| Formula | Symmetry | System | observed | Functional | Remark | Result |
|---|---|---|---|---|---|---|
| Ag₂HgSiSe₃Te | Cm, monoclinic | - | - | DFT-LDA | - | V/N 25.7 Å^3/atom |
| CdSb2S4 | C2/m | - | - | HSE06+D3(BJ) | - | electron effective mass m* 0.31 m_e |
| PbCaS₂ | R-3m, rhombohedral | - | - | LDA (VWN) | - | electron effective mass m* 0.25 m_e |
| InCu3 | P-6m2 | - | - | mBEEF | - | ⟨v_F⟩ 9.298 10⁵ m/s |
| HfSc₂B₆ | P6/mmm, hexagonal | - | - | DFT (PBEsol) | without LO-TO splitting | ω_max(Γ) 817 cm^-1 |
| Ta2NbMoC3 | R3m | - | - | DFT (PBEsol) | - | V/N 11.9 Å^3/atom |
| WTaAl₂ | Cmmm, orthorhombic | - | - | DFT (PBEsol) | - | E_f -0.06 eV atom⁻¹ |
| wurtzite MgTe | P63mc | - | band gap 3.49 eV (β, wurtzite, direct) | mTASK | - | calculated energy band gap 5.31 eV |
| Cd₃MgS₃Te | P3m1, trigonal | - | - | HSE06 hybrid DFT | - | calculated direct gap E_g,dir 1.020 eV |
| BaMg₂S₃ | P-3m1, trigonal | - | - | PET-OMat-S (machine-learned potential) | - | E_f -1.51 eV atom⁻¹ |
| HfSnTe₄ | P-1, triclinic | - | - | rVV10 | doubtful: it relaxed to a cell whose proportions differ from the given one's by over 8% | density of states within about 0.4 eV of the Fermi energy 0.559 states/eV per atom |
| MgCdPt₂In₂ | P-4m2, tetragonal | +1% biaxial strain in the (001) plane | - | HSE06 hybrid DFT | - | density of states within about 0.2 eV of the Fermi energy 0.393 states/eV per atom; mean in-plane stress (negative in compression) 0.942 GPa |
| BaWN₃ | C2/m, monoclinic | - | - | optB86b-vdW | - | calculated direct gap E_g,dir 1.221 eV |
| SrSnN2 | I-42d | - | - | RPA@r2SCAN | - | E_f -0.47 eV atom⁻¹ |
| Ba₂ZrNbO₆ | Fm-3m, cubic | at 4 GPa | - | r2SCAN meta-GGA | - | electron-phonon coupling constant λ 0.181; electron mean free path (EMFP) at room temperature 15.15 nm |
| Pb₃HgSeTe₃ | Amm2, orthorhombic | - | - | HSE06 hybrid DFT | - | calculated energy band gap 0.82 eV |
| SrBi₂Sc₂O₇ | R32, rhombohedral | - | - | r2SCAN meta-GGA | doubtful: two programs disagree under PBEsol | harmonic mean of the directional hole effective masses 5.541 m_e |
| Nb₃Mo₅ | Amm2, orthorhombic | - | - | TM | - | V/N 16.3 Å^3/atom |
| Sb2S2Se | R-3m | at 3 GPa | Sb2S2Se (alloy, Pnma): band gap 1.42 eV (film, optical transmission) | HSE12 | - | calculated energy band gap 0.70 eV |
| TiIr₂In | I4/mmm, tetragonal | - | - | DFT (PBEsol) | - | bulk resistivity at room temperature 10.8 μΩ-cm |
| Cd₆S₃Se₂Te | P3m1, trigonal | - | - | HSE06 hybrid DFT | - | V/N 28.2 Å^3/atom |
| In₂Ga₅AlN₈ | P3m1, trigonal | - | - | optB88-vdW | - | calculated direct gap E_g,dir 0.422 eV |
| Hf₂OSe | R3m, rhombohedral | - | - | r2SCAN meta-GGA | - | E_f -1.63 eV atom⁻¹ |
| In2Ga2NSb3 | Pmm2 | - | - | rMS-RPBEl | - | V/N 26.7 Å^3/atom |
| Cu₃AsSe₄ | P-43m, cubic | at 1.5 GPa | - | HSEsol | without LO-TO splitting | ω_max(Γ) 260 cm^-1 |
| LaScAl₂ | P4/mmm, tetragonal | - | - | PET-OMat-S (machine-learned potential) | - | lowest zone-centre optic mode frequency (negative when imaginary) 110.6 cm^-1 |
| CsKGa₂S₄ | I422, tetragonal | - | - | HSE06+BSE | - | n_BSE(589 nm) 2.336 |
| Ba₃P₂O₂Se₆ | P-3m1, trigonal | +1.5% biaxial strain in the (0001) plane | - | DFT (PBEsol) | - | energy relative to the unstrained structure 1.862 meV per atom; mean in-plane stress (negative in compression) 0.715 GPa |
| MoPd₄ | R-3m, rhombohedral | - | - | PBEsol+SOC | - | density of states within about 0.2 eV of the Fermi energy 1.307 states/eV per atom |
| Cs₂RbIr₃S₆ | Cm, monoclinic | - | - | DFT-LDA | - | V/N 20.8 Å^3/atom |
| TiNiSi₄ | P4/mmm, tetragonal | +1.6% biaxial strain in the (100) plane, other dimensions held | - | r2SCAN meta-GGA | - | average nearest-neighbor distance ⟨d_NN⟩ 2.414 angstrom; minimum first-shell coordination distance d_min of Ni 2.362 angstrom; longest Ni bond length in the first coordination shell 2.371 angstrom |
| L10 AuCu | P4/mmm | +2% uniaxial strain along [110], other dimensions held | - | DFT (PBEsol) | - | lowest zone-centre optic mode frequency (negative when imaginary) 133.9 cm^-1 |